DFT results

According to SCAN, Ti3Ta3Si4 in Amm2 has a DOS within ~0.2 eV of E_F of 0.311 states/eV per atom.
According to HSE06, cubic BaNbO3 (at 10 GPa) has a DOS within ~0.2 eV of E_F of 0.165 states/eV per atom.
According to LDA, Sc3Al4Ge2 in P-62m has a DOS within ~0.2 eV of E_F of 0.474 states/eV per atom.
According to HSE06, MnFePt2 in I-4m2 has a DOS within ~0.2 eV of E_F of 0.322 states/eV per atom, a spin polarisation of the electronic states near the Fermi level of 19.83 % and a max. atomic spin moment m_s of 4.381 μ_B.
At the mBEEF level, VIrO4 in Cmmm shows a DOS within ~0.2 eV of E_F of 0.483 states/eV per atom, a spin polarisation of the electronic states near the Fermi level of 27.23 % and a max. atomic spin moment m_s of 1.152 μ_B.
At the BLYP level, SnGe in Pmna (+1% uniaxial strain along [010]) shows a DOS within ~0.2 eV of E_F of 0.099 states/eV per atom.
According to PBEsol, CsNa2Au3 in P4/mmm has a DOS within ~0.2 eV of E_F of 0.253 states/eV per atom.
According to BEEF-vdW, IrNi5 in Cmmm (-0.75% biaxial strain in the (010) plane) has a DOS within ~0.2 eV of E_F of 1.542 states/eV per atom, a spin polarisation of the electronic states near the Fermi level of -47.33 % and a max. atomic spin moment m_s of 0.680 μ_B.
At the HISS+SOC level, BaGa2Sn3 in P6/mmm (remark: doubtful: the k-mesh, or the interpolation on it, may be too coarse) shows a DOS within ~0.2 eV of E_F of 0.282 states/eV per atom.
According to LDA, AuAg2In in Pmmm has a DOS within ~0.2 eV of E_F of 0.290 states/eV per atom and a mean Fermi velocity ⟨v_F⟩ of 12.00 10⁵ m/s.
According to LDA, Nb4ZnGeC2 in P-6m2 has a DOS within ~0.2 eV of E_F of 0.415 states/eV per atom.
According to SCAN, NbCo2Cu in Fm-3m (-0.75% biaxial strain in the (001) plane) has a DOS within ~0.2 eV of E_F of 0.316 states/eV per atom, a mean Fermi velocity ⟨v_F⟩ of 3.330 10⁵ m/s, a strain-induced change in total energy of 0.652 meV per atom and an average in-plane stress (σ_xx + σ_yy)/2 (tensile > 0) of -0.945 GPa.
At the BEEF-vdW level, L10 CoPt in P4/mmm (+2.4% uniaxial strain along [110], other dimensions held) shows a DOS within ~0.2 eV of E_F of 1.189 states/eV per atom, a mean Fermi velocity ⟨v_F⟩ of 3.527 10⁵ m/s, a spin polarisation of the electronic states near the Fermi level of -68.01 %, a max. atomic spin moment m_s of 1.970 μ_B, a strain-induced change in total energy of 6.769 meV per atom and a uniaxial stress (+ tensile, − compressive) of 6.472 GPa. Experiment gives CoPt (P4/mmm) an ordered moment of 1.7 μB (for Co, on a powder).
At the r2SCAN level, ordered Ta3Te1.5S0.5 in Amm2 (-3% uniaxial strain along [010]) shows a DOS within ~0.2 eV of E_F of 0.565 states/eV per atom.
At the r2SCAN+SOC level, Nb3Rh2Pt in P4/mmm shows a DOS within ~0.2 eV of E_F of 0.810 states/eV per atom.
According to LDA, TaNi2 in P6/mmm has a DOS within ~0.2 eV of E_F of 1.224 states/eV per atom and a mean Fermi velocity ⟨v_F⟩ of 3.432 10⁵ m/s.
According to LAK, CoNi2Ga in P4/mmm has a DOS within ~0.2 eV of E_F of 0.562 states/eV per atom, a mean Fermi velocity ⟨v_F⟩ of 3.323 10⁵ m/s, a spin polarisation of the electronic states near the Fermi level of -37.62 % and a max. atomic spin moment m_s of 1.893 μ_B.
At the HSE06 level, TaRhPt in P63/mmc shows a DOS within ~0.2 eV of E_F of 0.411 states/eV per atom, a modulus of rigidity (Hill average) of 69.76 GPa, a polycrystalline Young's modulus (Hill) of 192.9 GPa, a stiffness matrix element C11 of 423.2 GPa, a stiffness matrix element C12 of 293.8 GPa and a stiffness matrix element C13 of 136.6 GPa.
At the LAK level, ordered AuMg0.5Zn0.5 in P4/mmm (on the lattice of Au2AgZn) shows a DOS within ~0.2 eV of E_F of 0.241 states/eV per atom.
At the r2SCAN+rVV10 level, ScRhPd2 in P4/mmm shows a DOS within ~0.2 eV of E_F of 0.965 states/eV per atom and a mean Fermi velocity ⟨v_F⟩ of 3.494 10⁵ m/s.
At the PBEsol level, Rh3CuIn4 in P4/mmm shows a DOS within ~0.2 eV of E_F of 0.402 states/eV per atom, a modulus of rigidity (Hill average) of 50.15 GPa, a polycrystalline Young's modulus (Hill) of 135.6 GPa, a stiffness matrix element C11 of 189.7 GPa, a stiffness matrix element C12 of 137.9 GPa and a stiffness matrix element C13 of 132.1 GPa.
According to LDA, RhPt5 in C2/m has a DOS within ~0.2 eV of E_F of 1.786 states/eV per atom.
At the TM level, Ir3In2Al in P4/mmm (+3.6% biaxial strain in the (001) plane, other dimensions held) shows a DOS within ~0.2 eV of E_F of 0.345 states/eV per atom, a strain-induced change in total energy of 53.27 meV per atom and an average in-plane stress (σ_xx + σ_yy)/2 (tensile > 0) of 14.13 GPa.
According to HISS, CaRu2SiGe in I4mm has a DOS within ~0.2 eV of E_F of 0.161 states/eV per atom.